First-principles data

| compound | symmetry | system | theory | result | experiment |
|---|---|---|---|---|---|
| (110)-oriented tetragonal HgZnTe2 surface | I-42d | 11.1 Å film | SevenNet-0 (machine-learned potential) | γ_surf 0.14 J/m^2 | - |
| trigonal RhCoNiAl3 | P3m1 | In-for-Al substitution (next to 6 Al, 3 Co, 2 Ni and 3 Rh), 5.56% In | MS-B86bl | average DOS within approximately ±0.4 eV of the Fermi level 0.321 states/eV per atom; spin polarization near the Fermi level 24.09 %; maximum atom-resolved spin moment 1.097 Bohr magnetons | - |
| FeSi-type RuSi | P213 | Br substituting for Ru, 1 in 16 | HSE06 hybrid DFT | computed max. energy gap near E_F 0.352 eV; computed energy separation between the highest filled and lowest empty states 0.000 eV | undoped RuSi (P213): band gap = 0.26 eV (electrical transport) |
| (100)-oriented orthorhombic Ti3PdAl2 surface | Cmmm | 5.7 Å film | HLE17 | WF 4.17 eV | - |
| Y2IrSi2 | C2/m | - | r²SCAN+SOC | average DOS within approximately ±0.2 eV of the Fermi level 0.597 states/eV per atom | - |
| tetragonal ScPd14Ag | P4/mmm | neutral Pd vacancy (site 4 of 5), 32-atom cell | optB88-vdW | average DOS within approximately ±0.4 eV of the Fermi level 1.222 states/eV per atom | - |
| monoclinic SrLa2Ag2Al7 | C2/m | neutral H interstitial, 36-atom cell | DFT (PBEsol) | average DOS within approximately ±0.4 eV of the Fermi level 0.419 states/eV per atom | - |
| (110)-oriented tetragonal MnFe4Ni5 surface | P4/m | 7.8 Å film | r2SCAN meta-GGA | WF 4.15 eV | - |